Computed values

| crystal | symmetry | measured | functional | remark | result |
|---|---|---|---|---|---|
| BaIr₂Si₂ | No. 14 | - | r2SCAN+rVV10 | - | average volume per atom 20 Å³/atom |
| MnHfCl₆ | No. 148 | - | r2SCAN+U+rVV10 | - | highest magnetic moment on any atom 4.49 μ_B; volume magnetization μ_0M 0.00 T; min(E_non-FM) − E_FM -2 meV per magnetic atom |
| C54 TiSi₂ | - | shear modulus = 116.9 GPa (single crystal, Hill average of Nakamura's measured elastic constants), Young's modulus = 260 GPa | r²SCAN | - | shear modulus 122 GPa; Young's modulus E 287 GPa |
| Li₃Ni₃NbO₈ | No. 12 | - | r²SCAN | - | highest magnetic moment on any atom 1.61 μ_B; volume magnetization μ_0M 0.00 T; min(E_non-FM) − E_FM -7 meV per magnetic atom |
| NaI₄Br₅ | No. 82 | - | GGA-PBE | - | average volume per atom 69 Å³/atom |
| ThNiAl₂ | No. 63 | - | r²SCAN | - | net spin moment 0.0 Bohr magnetons per atom |
| Ni3Ge2Si | P63/mmc | - | r²SCAN | - | average volume per atom 13 Å³/atom |
| MnWI₅ | No. 40 | - | r2SCAN+U | - | net spin moment 0.0 Bohr magnetons per atom |
| SrCuF₄ | No. 140 | - | r²SCAN | - | calculated E_g^dir 2.57 eV |
| RuBeAl₂ | No. 225 | - | r²SCAN | - | net spin moment 0.0 Bohr magnetons per atom |
| Ti2Ga3 | P4/m | - | GGA-PBE | - | shear modulus 69.6 GPa; Young's modulus E 172 GPa |
| NiMnS₂ | No. 26 | - | r2SCAN+rVV10 | - | net spin moment 0.8 Bohr magnetons per atom |
| SrBiO₂Cl | No. 107 | - | r2SCAN+rVV10 | - | average volume per atom 20 Å³/atom |
| orthorhombic KMgCl₃ | - | - | r2SCAN+rVV10 | - | average volume per atom 24 Å³/atom |
| hexagonal MnInO₃ | No. 185 | ordered moment = 3.25 μB (hexagonal manganite, for Mn, 1.5 K, neutron powder diffraction) | r2SCAN+U | the magnetic order is undecided | highest magnetic moment on any atom 3.27 μ_B; volume magnetization μ_0M 0.27 T; min(E_non-FM) − E_FM -39 meV per magnetic atom |
| Th₅Si₂C | No. 15 | - | r²SCAN | - | net spin moment 0.0 Bohr magnetons per atom |